Calculated properties

* ScGaAl2O6 (space group R3): PBE volume 9.8 Å³/atom
* titanium mononitride: AM05 volume 9.3 Å³/atom [measured: volume = 9.51 Å³/atom (diffraction)]
* Cd₈RbCsAs₆ (space group P2/m): PBE volume 28.7 Å³/atom
* VTaMgO₆ (space group Amm2): PBE (remark: doubtful: the cell isn't fully relaxed) volume 16.1 Å³/atom
* Ta3CN2 (space group Ama2): PET-OMat-S (machine-learned potential) volume 11.7 Å³/atom
* antifluorite dilithium selenide: r2SCAN volume 17.8 Å³/atom [measured: volume = 18.05 Å³/atom (diffraction)]
* B1 sodium fluoride: PBEsol volume 12.5 Å³/atom [measured: volume = 12.49 Å³/atom (341 K, diffraction)]
* AlF3 (space group R-3m): PBEsol volume 11.7 Å³/atom [measured: AlF3 (R-3c): volume = 10.90 Å³/atom (diffraction)]
* Ba2HfZrO6 (space group P4/mmm): SevenNet-l3i5+D3(BJ) (machine-learned potential) volume 14.9 Å³/atom
* ZrPtSi2 (space group Pmn21): PBE volume 15.9 Å³/atom
* PtCoGeSi (space group Pmn2₁): r2SCAN volume 14.0 Å³/atom
* Si3Ge5 (space group P-43m): MACE-MPA-0 (machine-learned potential) volume 22.0 Å³/atom
* Au2Ag (space group P-3m1): SevenNet-0 (machine-learned potential) volume 18.1 Å³/atom
* magnesium orthostannate (space group Pbam): PBEsol volume 11.2 Å³/atom
* tetragonal perovskite potassium niobium oxide: r2SCAN volume 13.0 Å³/atom [measured: volume = 12.98 Å³/atom (diffraction)]
* ScAl3N4 (space group Cm): PET-OMAD-S (machine-learned potential) volume 11.3 Å³/atom
* Te₂Se (space group C2): PET-OMAD-S+D3(BJ) (machine-learned potential) volume 26.8 Å³/atom
* Ag₃NaF₄ (space group Pm3̄m): PBEsol volume 14.4 Å³/atom
* sodium niobium oxide (space group R3c): PBE volume 12.5 Å³/atom [measured: volume = 11.93 Å³/atom (84 K, diffraction)]
* Pt₄NiPdFeMn (space group Amm2): MACE-MPA-0 (machine-learned potential) volume 14.5 Å³/atom
* Na3BSe2S (space group Cc): LDA volume 21.2 Å³/atom
* KRbCl₂ (space group R3̄m): PET-OMat-S+D3(BJ) (machine-learned potential) volume 33.2 Å³/atom
* SnTi₂N₃Br (space group P4/mmm): PET-OMat-S (machine-learned potential) volume 13.4 Å³/atom
* Al₂Ga₃P₃As₂ (space group R3m): PET-OMat-S (machine-learned potential) volume 22.0 Å³/atom